Calculated properties

Formula & Space group & Theory & Atomic volume [Å³/atom] & lab value \\
\hline
w-InN & - & revPBE & 16.8 & volume = 15.39 Å³/atom (diffraction) \\
Lu2FeGa8 & P4/mmm & DFT (r2SCAN) & 17.0 & - \\